Measurements on ScSb (Fm-3m) find a formation enthalpy of -224 kJ/mol, or -1.161 eV/atom (298 K, direct synthesis calorimetry). Calculations on rock-salt ScSb (space group Fm3̄m, No. 225) with GGA-PBEsol yield a formation energy per atom of -1.0 eV atom⁻¹.

With revTPSS, we obtain for CaHfPd4P4 (space group C2/m) (remark: doubtful: it includes the strain energy of another functional's geometry) a formation energy per atom of -0.7 eV atom⁻¹.

With GGA-PBE, we obtain for Li₂AgF₃ (space group I4/mmm, No. 139) a formation energy per atom of -2.1 eV atom⁻¹.

Calculations on GeBi₂Ga₂Te₇ (space group P3̄m1, No. 164) with LDA yield a formation energy per atom of -0.2 eV atom⁻¹.

With r²SCAN, we obtain for SnTiTe₄ (space group P3m1, No. 156) (remark: doubtful: it includes the strain energy of another functional's geometry) a formation energy per atom of -0.4 eV atom⁻¹.

Calculations on Bi₂Ag (space group P6/mmm, No. 191) with SevenNet-l3i5 (machine-learned potential) yield a formation energy per atom of 0.2 eV atom⁻¹.

With PET-OMat-S (machine-learned potential), we obtain for Mg₃Se₂Te (space group P3m1, No. 156) a formation energy per atom of -1.1 eV atom⁻¹.

Calculations on In₂TeSe (space group P6̄m2, No. 187) with rev-vdW-DF2 yield a formation energy per atom of -0.4 eV atom⁻¹.

Calculations on Al₂Cu₄NbTi (space group Pmm2, No. 25) with GGA-PBEsol yield a formation energy per atom of -0.1 eV atom⁻¹.

With MACE-MPA-0 (machine-learned potential), we obtain for BAlAsSb (space group Pmm2, No. 25) (remark: doubtful: it relaxed to a cell whose proportions differ from the given one's by over 8%) a formation energy per atom of 0.1 eV atom⁻¹.

Calculations on NbTaCN (space group P3m1, No. 156) with PET-MAD-S 1.6 (machine-learned potential) yield a formation energy per atom of -0.5 eV atom⁻¹.

Calculations on Hg2SeTe (space group R-3m) with GGA-PBE (remark: doubtful: it includes the strain energy of another functional's geometry) yield a formation energy per atom of 0.0 eV atom⁻¹.